Computed values

1. Al2C2Cr3Zr (space group P3m1, No. 156): r²SCAN atomic volume 12.4 Å³ per atom
2. InS2Sb3Se2Te2 (space group Cm, No. 8): HLE17 calculated min. direct gap 0.672 eV
3. Ba2LaO6Ta (space group R-3, No. 148), ε_[1-100] = +0.75%, uniaxial: HSE06 unit-cell edge length c 14.87 Å, density ρ 7.123 g/cm³, average nearest-neighbor distance 2.178 Å, minimum distance from O to its nearest neighbors 1.999 Å, distance from oxygen to the furthest atom in its first coordination sphere 2.001 Å, average transverse strain -0.334 %
4. TiGeO4 (space group I-4), +1.5% biaxial strain in the (001) plane: HSE06 calculated energy gap 6.26 eV
5. CaCo2O3 (space group Cmmm, No. 65): PET-OMat-S (machine-learned potential) atomic volume 12.8 Å³ per atom
6. Al5As3P2 (space group I-4m2, No. 119), under an applied pressure of 4 GPa: HLE17 median optical excitation energy 5.475 eV
7. AlNaSi (space group P4/nmm, No. 129), under biaxial strain of +2% in the (001) plane: PET-OMat-S (machine-learned potential) atomic volume 21.6 Å³ per atom [experiment: unstrained AlNaSi (P4/nmm): volume 21.03 Å³/atom (diffraction)]
8. tetragonal BaO3Ti (space group P4mm, No. 99): LDA+U (remark: doubtful) atomic volume 12.4 Å³ per atom [experiment: volume 12.86 Å³/atom (diffraction)]
9. BIn4P5 (space group I-4m2, No. 119): PBEsol Debye temperature derived from elastic moduli 322.2 K
10. chalcopyrite Sb2SnZn, under biaxial strain of -3% in the (110) plane: HSE06 strain perpendicular to the (110) plane 2.023 %
11. KLaO6Sn2 (space group P4/mmm, No. 123), ε_[100] = +2.4%, uniaxial: vdW-DF-cx (remark: doubtful) direction-averaged hole mass mh (harmonic mean) 1.797 m_e
12. Cd3S5Zn2 (space group I-4m2, No. 119): HSE06 calculated min. direct gap 2.522 eV
13. BiC2Y2 (space group I4/mmm, No. 139): PBEsol atomic volume 19.9 Å³ per atom
14. NbTa5Mo6 (space group Immm): HSE12s calculated energy gap 0.00 eV
15. H6Mg2Ru (space group Fm-3m, No. 225), [111] axis strained by +2%, remaining dimensions unchanged: HSE06 electron effective mass 0.75 m_e
16. N3ScSn2 (space group P-3m1, No. 164): rMS-RPBEl D(E) averaged from about 0.2 eV below to about 0.2 eV above EF 0.140 states/eV per atom